Co$_{5}$AlSi$_{2}$ (P4/mmm) by r2SCAN -> volume 11 Å³ per atom
rutile platinum dioxide (P4$_{2}$/mnm) by r2SCAN -> volume 11 Å³ per atom
YFeAsO$_{6}$ (P$\bar{1}$) by r2SCAN+U+rVV10 -> volume 12 Å³ per atom
LAO (LaAlO$_{3}$) (P$\bar{1}$) by r2SCAN -> volume 14 Å³ per atom [expt.: LaAlO3 (Pm-3m): volume = 11.08 Å³/atom (diffraction)]
PbTi$_{11}$N$_{11}$ (P4/nmm) by r2SCAN -> volume 11 Å³ per atom
Sr2ZnGeS5 (P21/c) by r2SCAN -> volume 24 Å³ per atom
Cu$_{2}$FeF$_{6}$ (C2/c) by HSE06 -> volume 16 Å³ per atom
Ag$_{2}$OF (C2/m) by r2SCAN -> volume 14 Å³ per atom